1. Al$_{2}$Cl$_{2}$Cu$_{2}$PSb (space group C2), +1.6% isotropic strain within the (100) plane: HSE06 theoretical electronic band gap 2.2 eV
2. Al$_{2}$AsGa$_{2}$P$_{3}$ (space group Fmm2): GW (G0W0 from PBE) theoretical electronic band gap 1.9 eV
3. spinel MgY2S4 (space group Fd-3m): HSE06 theoretical electronic band gap 2.8 eV; vs measured: MgY2S4 (phase not stated): band gap 2.38 eV (monoclinic)
4. rhombohedral silver bismuth diselenide (space group R-3m): vdW-DF-cx (remark: doubtful: the gap is so narrow that the bands may be crossed or inverted) theoretical electronic band gap 0.1 eV; vs measured: AgBiSe2 (P-3m1): band gap 0.6 eV (at an unstated temperature)
5. HfPtSi (space group F-43m), external pressure of 16 GPa: GW (G0W0 from PBEsol) theoretical electronic band gap 1.8 eV
6. NiZn5O6 (space group P3m1), +2% biaxial strain in the (0001) plane, other dimensions held: PBEsol theoretical electronic band gap 0.0 eV
7. CdGe$_{2}$MgO$_{4}$ (space group P4mm): LDA theoretical electronic band gap 0.8 eV
8. Cs2AuMnCl6 (space group P-3m1): HSEsol theoretical electronic band gap 0.0 eV
9. Al2AsP (space group P3m1), P3m1 order with 17% unlike pairs: PBEsol0 theoretical electronic band gap 2.5 eV
10. P$_{4}$TlY$_{3}$Zn (space group P-43m), [111] axis strained uniaxially by -1.6%: PBE theoretical electronic band gap 1.0 eV
11. Ge$_{5}$O$_{3}$Se$_{3}$Sn, 2D sheet: HSEsol theoretical electronic band gap 2.1 eV
12. CdHgSSe (space group Pmm2), +3.6% biaxial strain in (001), no Poisson relaxation: HSE06 theoretical electronic band gap 0.7 eV
13. ordered GaTe$_{0.5}$Se$_{0.5}$ (space group P-6m2), uniaxial strain ∥ [11-20]: +2%, transverse dimensions constant: HSE06 theoretical electronic band gap 0.7 eV; vs measured: GaTe0.5Se0.5 (alloy, monoclinic, C2/m): band gap 1.8 eV (nanostructure, photoluminescence)
14. HfS$_{4}$Sn (space group P-3m1): PBE0 theoretical electronic band gap 2.4 eV
15. AlN$_{3}$Sc$_{2}$ (space group Immm), -1.5% isotropic strain within the (001) plane: LDA theoretical electronic band gap 0.2 eV
16. Al$_{2}$Cu$_{2}$HfO$_{8}$Sn (space group Imm2): MS2 theoretical electronic band gap 0.0 eV
17. Ba$_{2}$GaO$_{6}$Ta (space group Fm-3m): r2SCAN theoretical electronic band gap 4.4 eV
18. AsNPSb (space group P3m1): WC theoretical electronic band gap 0.0 eV
19. Mo$_{2}$O$_{12}$TeW (space group P4), -2.25% isotropic strain within the (100) plane: B3LYP theoretical electronic band gap 2.3 eV
20. AuNi$_{7}$ (space group Fm-3m): AM05 theoretical electronic band gap 0.0 eV
21. La$_{2}$O$_{6}$TiZn (space group R-3): HSE06 theoretical electronic band gap 4.8 eV; vs measured: La2O6TiZn (P21/c): band gap 3.9 eV (powder, diffuse reflectance)
22. cadmium(II) iodide, 2D sheet, biaxial strain ε$_{∥}$ = +1.6%: HSE06 theoretical electronic band gap 3.6 eV
23. ordered SnS$_{0.5}$Se$_{1.5}$ (space group P-3m1), uniaxial strain ∥ [1-100]: +2%, transverse dimensions constant: HSE06@PBE theoretical electronic band gap 1.1 eV
24. GeWO5 (space group I4mm), at 4 GPa: HSE06@PBE theoretical electronic band gap 3.7 eV